Computed values

At the HSE06 level, lanthanum niobate (No. 216) shows a theoretical minimum direct energy gap of 5.968 eV. In experiments on LaNbO4 (monoclinic fergusonite, C2/c), the band gap is 4.35 eV (powder, UV-vis diffuse reflectance).
According to DD-RSH-CAM, zinc-blende ZnSe (F-43m) (+2.25% uniaxial strain along [110], other dimensions held) has a theoretical minimum direct energy gap of 2.808 eV. Measurements on unstrained ZnSe (zincblende, F-43m) find a band gap of 2.67 eV.
According to DSH, ZnSiN2 (R3m) (at 5 GPa) has a theoretical minimum direct energy gap of 2.444 eV.
At the optB86b-vdW level, CdAgI3 (No. 12) shows a theoretical minimum direct energy gap of 1.576 eV.